cerium nickel silicide CeNi2Si2 (I4/mmm)
functional: r2SCAN
formation enthalpy: -0.81 eV/atom

Ca2Mn2O5 (Pbam)
functional: r2SCAN+U
formation enthalpy: -2.62 eV/atom

In2P2O7 (R-3)
functional: r2SCAN+U
average volume per atom: 18.6 A^3/atom
lab value: In2P2O7 (P21/c): volume 14.54 Å³/atom (diffraction)

LiCr2SbO6 (Pmn21)
functional: r2SCAN
magnetic moment per atom: 0.00 Bohr magnetons per atom

Ba2Cu2NiS4 (Fddd)
functional: HSE06
computed energy band gap: 0.00 eV

K4Au7Ge2 (R-3m)
functional: PBE
ρ_calc: 7.81 g/cm3
E_compound − E_competing phases: -49 meV atom⁻¹
cohesive energy: 2.84 eV/atom
total DOS at the Fermi energy: 0.276 per eV per atom

calcium iron oxide Ca9FeO10 (R-3m), double counting: following, kelvin: 600
functional: PBEsol+DMFT at 600 K
relative DMFT spectral weight of the magnetic ions at the poorer gap edge (taken as 0 for no gap or a gap set by a wide band): 11 %

SrSi6N8 (Imm2)
functional: PBE
ρ_calc: 3.39 g/cm3
E_compound − E_competing phases: -7 meV atom⁻¹
cohesive energy: 5.83 eV/atom

Si4H11O2(OH) (P1)
functional: r2SCAN+rVV10
formation enthalpy: -0.62 eV/atom

intermetallic La5NiGa4 (P-1)
functional: r2SCAN
ρ_calc: 6.35 g/cm3
E_compound − E_competing phases: 36 meV atom⁻¹
cohesive energy: 4.14 eV/atom
total DOS at the Fermi energy: 0.68 per eV per atom

intermetallic Mn5IrSn2 (P4/mmm)
functional: r2SCAN
computed energy band gap: 0.00 eV

K2WTcO6 (R-3m), transition: Néel
functional: r2SCAN linear response, mean field
T_N^MFA (linear response): 1306 K

silver rhenium oxide Ag2ReO4 (I-42m)
functional: TASK
computed Eg^dir − Eg (TASK): 0.00 eV

Cs2PdCl4 (Immm)
functional: HSEsol
average volume per atom: 44.3 A^3/atom
lab value: Cs2PdCl4 (P4/mmm): volume 36.76 Å³/atom (diffraction)

sodium copper aluminum phosphide Na2CuAlP2 (P42/m)
functional: the learned potential PET-MAD, at its own relaxed structure and not DFT's
MLFF-relaxed volume: 20.60 A^3/atom
formation energy (MLIP relaxation, no DFT): -0.503 eV/atom
ΔE_hull from MLFF-only structural relaxation: 65 meV atom⁻¹

MnB2O4 (C2/c)
functional: r2SCAN+U
modulus of rigidity (G): 59.8 GPa
modulus of elasticity in tension: 159 GPa